DFT results

GGA-PBEsol run on CGe2Sn3 in Cm, #8 finished: density of states within about 0.4 eV of the Fermi level = 0.179 states/eV per atom
DFT-LDA run on AuMnSb in I-4m2, on the lattice of CuMnSb finished: density of states within about 0.4 eV of the Fermi level = 0.408 states/eV per atom, largest spin moment on one atom = 3.521 μB [lab value: unstrained AuMnSb (F-43m): ordered moment = 4.2 μB (for Mn)]
GGA-PBEsol run on Li2MnO8Ta3 in R3m, #160, under uniaxial strain of +1% in the [0001] direction finished: density of states within about 0.4 eV of the Fermi level = 0.285 states/eV per atom, spin polarisation near the Fermi level = 5.91 %, largest spin moment on one atom = 4.142 μB, energy relative to the unstrained cell = 0.312 meV/atom, uniaxial stress, positive in tension = 1.245 GPa
optB86b-vdW run on SSe5Te4Ti5 in P3m1, #156 (remark: doubtful: the average over energy may be far from the value at the Fermi level itself, and can even change the other way) finished: density of states within about 0.4 eV of the Fermi level = 0.442 states/eV per atom
GGA-PBE run on B2SiV5 in I4/mcm, #140, under uniaxial strain of +2% in the [110] direction finished: density of states within about 0.4 eV of the Fermi level = 0.466 states/eV per atom, energy relative to the unstrained cell = 5.420 meV/atom, uniaxial stress, positive in tension = 7.605 GPa
PBE+SOC run on Sn in Imma, #74 finished: density of states within about 0.4 eV of the Fermi level = 0.510 states/eV per atom
GGA-PBEsol run on Au5Ag3Sn8 in P-3m1 finished: density of states within about 0.4 eV of the Fermi level = 0.355 states/eV per atom
GGA-PBEsol run on MgCo6Si6 in P6/mmm, on the lattice of MgCo6Ge6 finished: density of states within about 0.4 eV of the Fermi level = 0.572 states/eV per atom
DFT-LDA run on HfO5Ti2 in Cm, #8 finished: density of states within about 0.4 eV of the Fermi level = 0.348 states/eV per atom
LDA+U run on VO2 in I4/m finished: density of states within about 0.4 eV of the Fermi level = 0.365 states/eV per atom, spin polarisation near the Fermi level = 100 %, largest spin moment on one atom = 1.114 μB
r²SCAN run on V3AlC2 in P63/mmc finished: density of states within about 0.4 eV of the Fermi level = 0.478 states/eV per atom
r²SCAN run on CN2NbTi2 in Amm2, #38, +1% (100) biaxial strain, out-of-plane dimension fixed finished: density of states within about 0.4 eV of the Fermi level = 0.380 states/eV per atom, energy relative to the unstrained cell = 4.331 meV/atom, mean in-plane stress, positive in tension = 7.127 GPa